Calculated properties

We ran r²SCAN on HfCo7 (P4/mmm) and found that its intensity reflection coefficient at 450 nm is 59 %, its intensity reflection coefficient at 550 nm is 62 %, its intensity reflection coefficient at 633 nm is 62 % and its intensity reflection coefficient at 650 nm is 62 %.

When NiCu3Al4 (#123) is calculated with r²SCAN, the mean atoms-in-molecules (AIM) charge on Ni is -2.00 e, the mean atoms-in-molecules (AIM) charge on Cu is -1.50 e and the mean atoms-in-molecules (AIM) charge on Al is 1.62 e.

In experiments on HfSi2 (Cmcm), the plasma energy is 1.5 eV (Drude parameters from optical data collated by Nava et al.). We ran r²SCAN on HfSi2 (#180) and found that its plasma energy ħω_p is 5.37 eV, its rms band velocity at the Fermi level is 7.32 ×10⁵ m/s, its ρ_0 × λ is 12.9 ×10⁻¹⁶ Ω m², its minimum plasma frequency is 4.79 eV, its Drude plasma energy (maximum over directions) is 5.63 eV and its resistivity–mean free path product along the best axis is 11.5 ×10⁻¹⁶ Ω m².

We ran r²SCAN on CaCoZnP (P4/nmm) and found that its magnetic transition temperature (MFA) is 148 K, its Θ_CW is 148 K and its bandwidth of spin-wave excitations is 227 meV.